{"formula": "Cu2HgSnS4", "sg": "I-42m", "measured": "band gap 0.9 eV (powder, diffuse reflectance)", "xc": "PBEsol0", "theoretical largest energy gap near the Fermi level [eV]": 1.221, "theoretical HOMO-LUMO energy gap ΔE_HL [eV]": 1.221}